{"compound": "Y5RuCu4 (101)", "space_group": "P4/mmm, no. 123", "system": "film 10.0 angstroms in thickness", "method": "DFT-PBEsol", "theoretical band gap [eV]": 0.0}
{"compound": "Mn2MoWPt2Ni2", "space_group": "Fmmm, no. 69", "method": "DFT-r2SCAN", "remark": "doubtful", "theoretical band gap [eV]": 0.0}
{"compound": "Y2CuAl3", "space_group": "Cm", "system": "(010) surface, 6.6 Å film", "method": "DFT-HSE06", "theoretical band gap [eV]": 0.0}
{"compound": "L10 AuCu (101)", "system": "film 19.9 angstroms in thickness", "method": "HLE17", "theoretical band gap [eV]": 0.0}
{"compound": "Hf2TiSe2Te4", "space_group": "C2/m, no. 12", "method": "DFT-r2SCAN", "theoretical band gap [eV]": 0.0}
{"compound": "CaCo2Si2N", "space_group": "I4/mmm", "system": "(100) surface, 3.7 Å film", "method": "r2SCAN+rVV10", "theoretical band gap [eV]": 0.0}
{"compound": "Cu2HgSnS4", "space_group": "I-42m", "experiment": "band gap 0.9 eV (powder, diffuse reflectance)", "method": "HSE12", "theoretical band gap [eV]": 1.1}
{"compound": "Cs2MnBr6 (110)", "space_group": "Fm-3m, no. 225", "system": "film 11.2 angstroms in thickness", "method": "HISS", "theoretical band gap [eV]": 1.4}
{"compound": "BaSr2Ca4 (11-20)", "space_group": "P3m1, no. 156", "system": "film 10.0 angstroms in thickness", "method": "r2SCAN+SOC", "theoretical band gap [eV]": 0.0}
{"compound": "CsRbIn2O2 (010)", "space_group": "Cm, no. 8", "system": "film 3.6 angstroms in thickness", "method": "HSE03+SOC", "remark": "doubtful: the cells may differ in a second way, such as a distortion that only some of them made, so their differences needn't come from the stated change", "theoretical band gap [eV]": 2.1}
{"compound": "BaCaSn", "system": "(001) film, about 10 Å thick, with Mg for the outermost Ba", "method": "MVS", "theoretical band gap [eV]": 0.5}
{"compound": "RbAgS3", "space_group": "C2/c", "system": "(001) surface, 7.0 Å film", "method": "DFT-PBEsol", "theoretical band gap [eV]": 1.4}
{"compound": "MgSc2Sn2", "space_group": "P4/mbm, no. 127", "method": "PBEsol+SOC", "theoretical band gap [eV]": 0.0}
{"compound": "TiNbMo4Ru2 (11-20)", "space_group": "R-3m, no. 166", "system": "film 4.4 angstroms in thickness", "method": "HISS", "theoretical band gap [eV]": 0.0}
{"compound": "MgLaNiAl", "space_group": "Cmc2_1, no. 36", "method": "DFT-HSE06", "theoretical band gap [eV]": 0.0}
{"compound": "Sc4ZrAg (101)", "space_group": "P4/mmm, no. 123", "system": "film 9.3 angstroms in thickness", "method": "SG4", "theoretical band gap [eV]": 0.0}